Computed values

Q: What does PET-OMat-S (machine-learned potential) give for orthorhombic Hf1 Si1 Ta1 in Pnma?
A: The heat of formation is -0.7 eV per atom.

Q: What does DFT (LDA) give for tetragonal As2 Li2 Mg3 S1 in P4/mmm?
A: The theoretical VBM–CBM gap is 0.0 eV.

Task: estimate the PBE+D3(BJ) result for rhombohedral Cs2 O6 S1 Se1 Zn1 in R3̄m (R3̄m-type order, 0% pairs of dissimilar atoms).
Answer: energy per atom referenced to the R3m atomic arrangement 3.881 meV/atom

Q: What does DFT (LDA) give for hexagonal S2 Te2 W1 Zr1 in P6̄m2?
A: The DOS within ~0.2 eV of E_F is 0.513 states/eV per atom.

Q: What does RPBE+D3 give for BeCe2As2Te in P-6m2?
A: The net spin moment is 0.3 μB per atom.

Q: What does rigid-ion Morse (force field) give for BaSrTiSnO6 in F-43m?
A: The bulk elastic modulus is 160 GPa.

Task: estimate the DFT (PBEsol) result for rhombohedral ordered Sc₀.₅Ga₀.₅N in R3̄m.
Answer: atomic volume 10 Å³/atom

Task: estimate the DFT (LDA) result for B2 RuAl in Pm3̄m (+2% biaxial strain parallel to (001)).
Answer: DOS within ~0.2 eV of E_F 0.803 states/eV per atom and average electron speed at the Fermi level 5.473 10⁵ m/s

Q: What does DFT (r2SCAN) give for rock-salt InN in Fm3̄m?
A: The theoretical VBM–CBM gap is 0.4 eV.
Experimentally, InN (P63mc) has a band gap of 0.7 eV (photoluminescence).

Q: What does DFT (PBE) give for anatase TiO₂ (under 4 GPa) (remark: without LO-TO splitting)?
A: The ω_max(Γ) is 618 cm⁻¹.
Experimentally, TiO2 (anatase, I41/amd) at ambient pressure has a highest zone-centre phonon of 639 cm⁻¹ (powder, Raman).

Q: What does PET-MAD-S 1.6 (machine-learned potential) give for trigonal Ge2 Si3 Sn1 in P3m1?
A: The elastic stiffness constant C44 is 35.18 GPa, the Poisson's ratio (Voigt–Reuss–Hill average) is 0.257, the empirical-model Hv is 6.052 GPa, the v_L (polycrystal) is 5.442 km s⁻¹, the transverse sound velocity v_t of the polycrystalline aggregate is 3.111 km s⁻¹ and the θ_D from the mean sound velocity is 360.5 K.

Q: What does DFT (PBEsol) give for epsilon-Cu3Sn in Pmmn?
A: The DOS within ~0.2 eV of E_F is 0.266 states/eV per atom.

Task: estimate the PBE+D3(BJ) result for trigonal Mo1 S8 Ta4 in P3̄m1.
Answer: heat of formation -1.1 eV per atom

Task: estimate the DFT (LDA) result for rhombohedral ordered In₀.₅Ga₀.₂₅Al₀.₂₅Sb in R3m.
Answer: G_VRH 26.24 GPa, Hill-averaged Young's modulus 67.07 GPa, elastic stiffness constant C11 88.52 GPa, elastic stiffness constant C12 33.33 GPa, elastic stiffness constant C13 27.97 GPa and elastic stiffness constant C33 97.37 GPa

Q: What does SevenNet-0 (machine-learned potential) give for orthorhombic Cr3 Mo1 O8 in Cmmm?
A: The lowest optical phonon frequency at Γ (imaginary shown as negative) is 72.12 cm⁻¹.

Q: What does DFT (PBE) give for Ga1 N1 (-1% [11̄00] uniaxial strain) (remark: without LO-TO splitting)?
A: The ω_max(Γ) is 656 cm⁻¹.
Experiment gives unstrained Ga1 N1 (P63mc) a highest zone-centre phonon of 692 cm⁻¹ (300 K, inelastic x-ray scattering).

Task: estimate the rSCAN result for orthorhombic Nb1 Se4 W1 in Cmmm.
Answer: DOS within ~0.2 eV of E_F 0.660 states/eV per atom

Task: estimate the MS2 result for orthorhombic ordered Sn₀.₅Ge₀.₅ in Fmmm ([010]–[100] shear strain: +0.75%).
Answer: DOS within ~0.2 eV of E_F 0.362 states/eV per atom, elastic strain energy 0.128 meV/atom and shear stress component 0.246 GPa

Q: What does DFT (PBEsol) give for tetragonal S8 Sn1 Ti3 in P4̄?
A: The calculated density is 2.905 g/cm3, the mean NN distance is 2.275 Å, the cell parameter a is 5.452 Å, the unit cell dimension c is 9.976 Å and the ⟨d_NN⟩ (S site, 2-fold coordination) is 2.300 Å.

Task: estimate the DFT (r2SCAN) result for monoclinic C3 Ge1 O8 in C2 (+2% [100] uniaxial strain).
Answer: directionally averaged hole effective mass (harmonic mean) 2.041 m_0, elastic strain energy 1.347 meV/atom and axial stress under uniaxial loading (tensile positive) 2.818 GPa

Task: estimate the PET-OMat-S+D3(BJ) (machine-learned potential) result for monoclinic ordered In₀.₅Ga₀.₂₅Al₀.₂₅N in Pc.
Answer: atomic volume 13 Å³/atom

Q: What does DFT (r2SCAN) give for KLaHf2O6 in Fm-3m (at 3 GPa)?
A: The cell parameter a is 8.175 Å, the calculated density is 7.672 g/cm3, the mean NN distance is 2.213 Å, the minimum first-shell distance around O is 2.044 Å, the longest O–X distance (X = first-shell neighbor) is 2.044 Å and the volume change is -1.597 %.

Task: estimate the MACE-MPA-0 (machine-learned potential) result for rhombohedral C4 Ge3 Hf1 Si6 in R3m (remark: without LO-TO splitting).
Answer: ω_max(Γ) 800 cm⁻¹

Task: estimate the DFT (r2SCAN) result for rhombohedral Al2 C3 Ta5 in R3̄m (-1% biaxial strain parallel to (0001)).
Answer: DOS within ~0.2 eV of E_F 0.147 states/eV per atom, elastic strain energy 4.176 meV/atom and mean in-plane stress σ_∥ (positive = tensile) -4.949 GPa